DFT results

With G0W0 from r2SCAN, we obtain for tetragonal Li<sub>8</sub>SrAl<sub>4</sub> in #139 a lifetime of electrons at 2 eV by G0W0 of 5.1 fs, an inelastic mean free path of electrons at 2 eV by G0W0 of 3.1 nm, an inelastic mean free path of electrons at 5 eV by G0W0 of 0.7 nm, a lifetime of holes at 2 eV by G0W0 of 2.7 fs and an inelastic mean free path of holes at 2 eV by G0W0 of 1.6 nm.
Calculations on tetragonal Pb<sub>2</sub>ZrTiO<sub>6</sub> in #107 with r2SCAN with the gap of HSE06, with independent particles yield a film's extinction coefficient k at 633 nm of 0.00 and a film's refractive index n at 633 nm of 2.45.
With Meep, on r2SCAN with the gap of HSE06, we obtain for triclinic Sr<sub>2</sub>Bi<sub>3</sub>Nb<sub>3</sub>O<sub>14</sub> in #2 a wire-grid extinction ratio at 365 nm of 0.1 dB and a wire-grid transmittance at 365 nm of 96 %.
With Boltzmann equation in the hybrid HSE06, with Zn's mass set to 30, we obtain for tetragonal Zn<sub>2</sub>GeS<sub>4</sub> in #121 (temperature: 300, mass of: Zn, mass: 30.0) a mean lattice thermal conductivity at 300 K by the Boltzmann equation in HSE06, with one element's mass changed of 13.32 W/(m K), a lattice thermal conductivity in its best direction at 300 K by the Boltzmann equation in HSE06, with one element's mass changed of 18.93 W/(m K), a lattice thermal conductivity in its worst direction at 300 K by the Boltzmann equation in HSE06, with one element's mass changed of 10.51 W/(m K), a ratio of the best direction's lattice thermal conductivity to the worst's at 300 K by the Boltzmann equation in HSE06, with one element's mass changed of 1.80, a mean lattice thermal conductivity with one isotope of each element at 300 K by the Boltzmann equation in HSE06, with one element's mass changed of 13.76 W/(m K) and a mean width of the phonons, as a share of their frequency, at 300 K by the Boltzmann equation in HSE06, with one element's mass changed of 0.93 %.
Calculations on monoclinic HgGa<sub>4</sub>Sb<sub>4</sub>Te in #8 with TASK yield a theoretical band gap of 0.50 eV.
Calculations on double perovskite Sr<sub>2</sub>NdBiO<sub>6</sub> with HSE06 yield a formation energy of -2.39 eV per atom.
Calculations on BiRhO3 in Pnma with HSE06 yield a theoretical band gap of 1.71 eV. Measurements on it find a band gap of 1.3 eV (powder, diffuse reflectance).
Calculations on tetragonal Pd<sub>3</sub>Al<sub>2</sub> in #139 with r2SCAN yield a volume of 14.3 Å³ per atom.
Calculations on the (112) facet of tetragonal Pd<sub>5</sub>Ag<sub>2</sub>Sb in #139 with r2SCAN yield a surface energy of 1.31 J/m².
With r2SCAN, we obtain for orthorhombic Ti<sub>3</sub>Au in #63 a volume of 16.9 Å³ per atom. Experiment gives Ti3Au (Pm-3m) a volume of 17.83 Å³/atom (diffraction).
Calculations on the (010) facet of orthorhombic Li<sub>2</sub>BaMg<sub>10</sub> in #69 with r2SCAN yield a surface energy of 0.71 J/m².
Calculations on orthorhombic K<sub>2</sub>PbO<sub>3</sub> in #36 (gap: own, wavelength: 589, thickness: 500) with r2SCAN with independent particles and r2SCANh's gap, at long wavelengths yield a long-wave refractive index by independent particles of 1.88 and a long-wave birefringence by independent particles of 0.087.